First-principles data

Mo₃Ir in Pm-3n, No. 223 by PET-OMAD-S (machine-learned potential) => polycrystalline longitudinal sound velocity 5.589 km s⁻¹, v_t (polycrystal) 2.739 km s⁻¹, Debye temperature from elastic constants 370.9 K [observed: Debye temperature = 452 K (calorimetric, specific heat)]
VCu₂Pd in I4/mmm, No. 139 by GGA-PBEsol => polycrystalline longitudinal sound velocity 5.495 km s⁻¹, v_t (polycrystal) 2.733 km s⁻¹, Debye temperature from elastic constants 393.1 K
Al3PAs2 in Imm2 by GGA-PBEsol => polycrystalline longitudinal sound velocity 6.347 km s⁻¹, v_t (polycrystal) 3.553 km s⁻¹, Debye temperature from elastic constants 419.8 K
Rb₂K₂BeP₂ in R3m, No. 160 by GGA-PBEsol => polycrystalline longitudinal sound velocity 3.533 km s⁻¹, v_t (polycrystal) 1.878 km s⁻¹, Debye temperature from elastic constants 194.4 K
Mg₂CdZnSe₃S in Amm2, No. 38 by GGA-PBEsol => polycrystalline longitudinal sound velocity 4.343 km s⁻¹, v_t (polycrystal) 2.073 km s⁻¹, Debye temperature from elastic constants 238.2 K
PtCuAl in Ama2, No. 40 by GGA-PBEsol => polycrystalline longitudinal sound velocity 4.565 km s⁻¹, v_t (polycrystal) 1.949 km s⁻¹, Debye temperature from elastic constants 275.9 K
Mo₃As₂P in P-62c, No. 190 by GGA-PBEsol => polycrystalline longitudinal sound velocity 6.639 km s⁻¹, v_t (polycrystal) 3.778 km s⁻¹, Debye temperature from elastic constants 504.2 K
Ba₂LuPO₆ in Fm-3m, No. 225 by PET-OMat-S (machine-learned potential) => polycrystalline longitudinal sound velocity 6.182 km s⁻¹, v_t (polycrystal) 3.607 km s⁻¹, Debye temperature from elastic constants 508.1 K
Ba₂Ga₄SeS₃Te₄ in Pm, No. 6 by GGA-PBEsol => polycrystalline longitudinal sound velocity 3.205 km s⁻¹, v_t (polycrystal) 1.814 km s⁻¹, Debye temperature from elastic constants 192.3 K
K₆B₂As₃P in P1, No. 1 by GGA-PBEsol => polycrystalline longitudinal sound velocity 3.486 km s⁻¹, v_t (polycrystal) 1.807 km s⁻¹, Debye temperature from elastic constants 194.6 K
TaVMoCu in F-43m by GGA-PBEsol => polycrystalline longitudinal sound velocity 4.845 km s⁻¹, v_t (polycrystal) 1.875 km s⁻¹, Debye temperature from elastic constants 259.4 K
MnNb in Pm-3m, No. 221 by PET-OMAD-S (machine-learned potential) => polycrystalline longitudinal sound velocity 5.944 km s⁻¹, v_t (polycrystal) 2.869 km s⁻¹, Debye temperature from elastic constants 400.0 K
AlGe₃C₃N in Pm, No. 6 by GGA-PBEsol => polycrystalline longitudinal sound velocity 8.395 km s⁻¹, v_t (polycrystal) 5.135 km s⁻¹, Debye temperature from elastic constants 744.7 K
Zr₂Co₂FeNi in C2/m, No. 12 by GGA-PBEsol => polycrystalline longitudinal sound velocity 5.939 km s⁻¹, v_t (polycrystal) 3.186 km s⁻¹, Debye temperature from elastic constants 445.8 K
La4Ni3Ir in Pm by GGA-PBEsol => polycrystalline longitudinal sound velocity 2.608 km s⁻¹, v_t (polycrystal) 1.118 km s⁻¹, Debye temperature from elastic constants 127.4 K
TaRuFe₄ in F-43m, No. 216 by r²SCAN (remark: doubtful) => polycrystalline longitudinal sound velocity 5.578 km s⁻¹, v_t (polycrystal) 3.067 km s⁻¹, Debye temperature from elastic constants 432.5 K
Li₂ZnSi in F-43m, No. 216 by PET-OMat-S (machine-learned potential) => polycrystalline longitudinal sound velocity 5.925 km s⁻¹, v_t (polycrystal) 3.609 km s⁻¹, Debye temperature from elastic constants 495.4 K
HfMoZn₄ in F-43m, No. 216 by SevenNet-0 (machine-learned potential) => polycrystalline longitudinal sound velocity 4.422 km s⁻¹, v_t (polycrystal) 2.024 km s⁻¹, Debye temperature from elastic constants 274.8 K
Zr3MnO in Pm-3m by PET-OMat-S (machine-learned potential) => polycrystalline longitudinal sound velocity 5.546 km s⁻¹, v_t (polycrystal) 2.863 km s⁻¹, Debye temperature from elastic constants 363.4 K
PdGa₂ in Fm-3m, No. 225 by PET-OMAD-S (machine-learned potential) => polycrystalline longitudinal sound velocity 4.067 km s⁻¹, v_t (polycrystal) 1.568 km s⁻¹, Debye temperature from elastic constants 205.4 K
Ca₂Pt₂Ga in Immm, No. 71 by GGA-PBEsol => polycrystalline longitudinal sound velocity 4.033 km s⁻¹, v_t (polycrystal) 2.115 km s⁻¹, Debye temperature from elastic constants 256.6 K
B4PAs2Sb in Pmm2 by r²SCAN => polycrystalline longitudinal sound velocity 7.793 km s⁻¹, v_t (polycrystal) 5.039 km s⁻¹, Debye temperature from elastic constants 680.2 K
BaCo₂O₆ in P-31m, No. 162 by GGA-PBEsol => polycrystalline longitudinal sound velocity 5.678 km s⁻¹, v_t (polycrystal) 2.845 km s⁻¹, Debye temperature from elastic constants 404.0 K
Sc3ZnN in Pm-3m by GGA-PBEsol => polycrystalline longitudinal sound velocity 7.186 km s⁻¹, v_t (polycrystal) 4.359 km s⁻¹, Debye temperature from elastic constants 563.3 K
Ti₂MoCu in Fm-3m, No. 225 by EAM (force field) => polycrystalline longitudinal sound velocity 5.346 km s⁻¹, v_t (polycrystal) 2.712 km s⁻¹, Debye temperature from elastic constants 359.6 K
Zr2Cu4SiGe3 in Amm2 by GGA-PBEsol (remark: doubtful: it relaxed to a cell whose proportions differ from the given one's by over 8%) => polycrystalline longitudinal sound velocity 5.239 km s⁻¹, v_t (polycrystal) 2.561 km s⁻¹, Debye temperature from elastic constants 348.4 K
Rb₂PdH₆ in Fm-3m, No. 225 by PET-OMAD-S (machine-learned potential) => polycrystalline longitudinal sound velocity 2.778 km s⁻¹, v_t (polycrystal) 1.537 km s⁻¹, Debye temperature from elastic constants 199.3 K
Fe2GaB2 in Cmmm by GGA-PBEsol => polycrystalline longitudinal sound velocity 6.821 km s⁻¹, v_t (polycrystal) 3.549 km s⁻¹, Debye temperature from elastic constants 569.2 K
K2ZrTeO6 in Fm-3m by SevenNet-0 (machine-learned potential) => polycrystalline longitudinal sound velocity 7.505 km s⁻¹, v_t (polycrystal) 4.441 km s⁻¹, Debye temperature from elastic constants 614.6 K
ordered Al₁.₅Ga₀.₅Te₃ in P1, No. 1 by r²SCAN => polycrystalline longitudinal sound velocity 3.208 km s⁻¹, v_t (polycrystal) 1.896 km s⁻¹, Debye temperature from elastic constants 195.7 K
CsNaK4I6 in C2/m by GGA-PBEsol => polycrystalline longitudinal sound velocity 2.397 km s⁻¹, v_t (polycrystal) 1.309 km s⁻¹, Debye temperature from elastic constants 123.8 K
V₆NiPt in Pm-3, No. 200 by PET-OMat-S (machine-learned potential) => polycrystalline longitudinal sound velocity 6.048 km s⁻¹, v_t (polycrystal) 3.198 km s⁻¹, Debye temperature from elastic constants 448.6 K